compound & space group & case & experimental value & theory & remark & result \\
\hline
MnFeNi$_{6}$ & P4/mmm, No. 123 & - & - & PBEsol & - & E$_{f}$ -0.09 eV per atom \\
hexagonal CsMgCl3 & P63/mmc & +0.75% uniaxial strain along [0001] & unstrained CsMgCl3 (P63/mmc): a = 7.269, c = 6.187 Å; unstrained CsMgCl3 (hexagonal, CsNiCl3 type, P63/mmc): density = 3.07 g/cm³ (single crystal, directly measured density) & PBE & - & a-axis lattice constant 7.441 Å; lattice parameter c 6.305 Å; mass per unit volume 2.895 g cm⁻³; avg. NN distance r$_{NN}$ 2.763 Å; shortest bond length from Cl to its first coordination sphere 2.523 Å; longest Cl–neighbour distance in the first coordination sphere 2.523 Å \\
GeC & P6$_{3}$/mmc, No. 194 & - & - & GFN1-xTB (tight binding) & doubtful: it relaxed to a cell whose proportions differ from the given one's by over 8% & average electron effective mass 0.51 m_e \\
RbKTiCl$_{6}$ & F-43m, No. 216 & ε_[001] = -0.5%, uniaxial & - & PBEsol & - & theoretical electronic band gap 2.07 eV \\
In$_{2}$TeSe & - & ultrathin sheet, biaxially strained in plane by +1.5% & - & HSEsol & - & theoretical direct gap E$_{g}$,dir 1.758 eV \\
AlPb & C2/m, No. 12 & - & - & PBEsol & - & V/N 23.9 Å³/atom \\
Ti$_{2}$PdNiSi$_{4}$ & Pm, No. 6 & - & - & PET-OMat-S (machine-learned potential) & - & lowest optical-branch frequency at the BZ center (negative for an imaginary mode) 130.3 1/cm \\
LaTiO$_{2}$S & P4/mmm, No. 123 & external pressure of 4 GPa & - & LDA & - & density of electronic states g(E) within roughly 0.2 eV on either side of the Fermi level 0.350 states/eV per atom \\